Calculated properties

## Zn₂LaMg₂(100) surface (No. 139), film thickness 6.5 Å
r²SCAN+SOC results
work function Φ: 3.30 eV

## IrRu₅(10-10) surface (No. 189), film thickness 16.2 Å
DFT-LDA results
average DOS within approximately ±0.2 eV of the Fermi level: 1.194 states/eV per atom

## SnGe₂SeTe₂(010) surface (No. 8), film thickness 4.2 Å
GGA-PBEsol results
remark: doubtful: the k-mesh, or the interpolation on it, may be too coarse
average nearest-neighbour interatomic distance: 2.775 Å
extent of the slab's atomic coordinates along the surface normal: 2.482 Å
shortest interatomic distance: 2.749 Å

## Bi₄S₃OTe₂ (No. 21)
SevenNet-l3i5 (machine-learned potential) results
E_f: -0.29 eV atom⁻¹

## SnHfS₃Se (No. 2), arsenic dopant on a sulfur site (AsS) (site 1 of 3), 1 in every 12 substituted
BEEF-vdW results
remark: doubtful: it includes the strain energy of another functional's geometry
substitutional energy: 1.92 eV

## Sc3InO2 (Pmmn), neutral Sc interstitial, 24-atom cell
MS-PBEl results
average DOS within approximately ±0.4 eV of the Fermi level: 0.552 states/eV per atom

## MgKRbCl₄ (No. 107), bismuth dopant on a magnesium site (BiMg), 1 in every 5 substituted
DD-RSH-CAM results
calculated energy of the lowest unoccupied state relative to the highest occupied state: 3.849 eV
total magnetic moment per cell: 1 μ_B
largest local spin magnetic moment μ_spin: 0.394 μ_B

## Sn₂Sr₅, (001) film, ~8 Å thick, outermost Sn replaced by Al
DFT-LDA results
work function Φ: 2.06 eV

## CsCl-type RhSm
OFR2 results
volume per atom: 20.5 Å³/atom
experimental value: volume = 20.82 Å³/atom (diffraction)

## Ti₄N₂PSb (No. 187), neutral antimony vacancy (VSb), 32-atom cell, chemical potentials of the pure elements
TM results
remark: doubtful: it includes the strain energy of another functional's geometry
formation energy: 1.66 eV

## VMoO5 (P4/n)
GGA-PBEsol results
spin polarisation near the Fermi level: 11.04 %
largest local spin magnetic moment μ_spin: 0.179 μ_B
experimental value: ordered moment = 0.41 μB (for V, 2 K, neutron powder diffraction)

## AlCo₂Mo (No. 225)
PBEsol+DMFT results
largest long-lived d-shell local moment in the paramagnetic state: 0.674 μ_B
maximum instantaneous local moment of a d shell: 1.772 μ_B

## InAuSc (No. 187)
r2SCAN meta-GGA results
E_f: -0.65 eV atom⁻¹

## BaScIrO6 (P312), (11-20) surface, 10.6 Å film
HSE06 hybrid DFT results
electron affinity (EA): 4.42 eV

## In₃Rh₂Ti₃ (No. 189), tantalum dopant on a titanium site (TaTi), 1 in every 9 substituted
r²SCAN+D3(BJ) results
average DOS within approximately ±0.4 eV of the Fermi level: 0.593 states/eV per atom

## GaYSr (No. 129), neutral yttrium vacancy (VY), 24-site supercell
r²SCAN+SOC results
average DOS within approximately ±0.4 eV of the Fermi level: 0.828 states/eV per atom

## VPtSe3Te (Pm)
TM results
net magnetic moment μ: 0.17 μB per atom

## VAlO₄ (No. 216), selenium dopant on an oxygen site (Se_O), 1 in every 16 substituted
DD-RSH-CAM results
calculated width of the largest electronic gap close to EF: 5.843 eV
calculated energy of the lowest unoccupied state relative to the highest occupied state: 5.843 eV

## CrMo₂VO₆ (No. 146), niobium dopant on a chromium site (Nb_Cr), 1 in every 4 substituted
mBEEF results
remark: doubtful: the moment doesn't fit the electron count, so bands are partly filled on this k-mesh
total magnetic moment per cell: 2.417 μ_B
largest local spin magnetic moment μ_spin: 2.180 μ_B

## Sr₂P (No. 227)
OFR2 results
remark: doubtful: it includes the strain energy of another functional's geometry
E_f: -0.95 eV atom⁻¹

## ordered MoS₀.₅Te₁.₅ (No. 31), sheet, 2 ML
rev-vdW-DF2 results
calculated direct band gap: 0.768 eV

## AlBN₂(100) surface (No. 115), film thickness 7.0 Å
HSE06 hybrid DFT results
calculated direct band gap: 3.711 eV

## Ga₂Cu₂LaMg (No. 12), neutral helium interstitial (Heᵢ), 24-site supercell
GGA-PBEsol results
remark: doubtful: it relaxed to a cell whose proportions differ from the given one's by over 8%
average DOS within approximately ±0.4 eV of the Fermi level: 0.498 states/eV per atom

## Pt₇Hf(100) surface (No. 139), film thickness 3.9 Å
PET-OMat-S (machine-learned potential) results
E_surf: 1.96 J/m²